Benchmark for Mn5Si3 (P63/mcm)

### Volume
| source | value | notes |
|---|---|---|
| DFT (PBEsol) | 10.97 Å³/atom | calculated |
| HSE06 hybrid DFT | 13.72 Å³/atom | calculated |
| MACE-MPA-0 (machine-learned potential) | 11.76 Å³/atom | calculated |
| DFT (PBE) | 11.28 Å³/atom | calculated |
| DFT-LDA | 10.53 Å³/atom | calculated |
| r2SCAN meta-GGA | 10.93 Å³/atom | calculated |
| PET-OMat-S (machine-learned potential) | 11.71 Å³/atom | calculated |
| PET-MAD-S 1.6 (machine-learned potential) | 10.88 Å³/atom | calculated |
| experiment | 12.38 Å³/atom | diffraction |
| experiment | 12.44 Å³/atom | diffraction |

### Formation energy
| source | value | notes |
|---|---|---|
| HSE06 hybrid DFT | -0.119 eV/atom | calculated |
| DFT (PBE) | -0.324 eV/atom | calculated |
| DFT (PBEsol) | -0.369 eV/atom | calculated |
| experiment | -48 kcal/mol, or -0.26 eV/atom | formation enthalpy, D88, 298 K |
| experiment | -242 kJ/mol, or -0.313 eV/atom | formation enthalpy, 298 K |

### Density
| source | value | notes |
|---|---|---|
| HSE06 hybrid DFT | 5.43 g/cm³ | calculated |
| DFT (PBEsol) | 6.77 g/cm³ | calculated |
| r2SCAN meta-GGA | 6.816 g/cm³ | calculated |
| DFT (PBE) | 6.46 g/cm³ | calculated |
| experiment | 6.02 g/cm³ | X-ray |
| experiment | 6.024 g/cm³ | Mn5Si3 type |
| experiment | 5.985 g/cm³ | X-ray |